Experimentally, CsPb2Cl5 (I4/mcm) has a volume of 30.19 Å³/atom (223 K, diffraction). With GGA-PBEsol, we obtain for tetragonal CsPb2Cl5 a volume of 29.6 Å³/atom.
With r²SCAN, we obtain for rhombohedral Cd2GeSiO6 [R3, No. 146] (remark: without LO-TO splitting) a highest phonon wavenumber at q = 0 (without LO–TO splitting) of 746 cm^-1.
With GFN1-xTB (tight binding), we obtain for CuAu-ordered GaInP2 [P-4m2, No. 115] a volume of 24.1 Å³/atom.
With GGA-PBEsol, we obtain for PdCd3 [Pm-3m] (+3% uniaxial strain along [001]) a volume of 18.1 Å³/atom.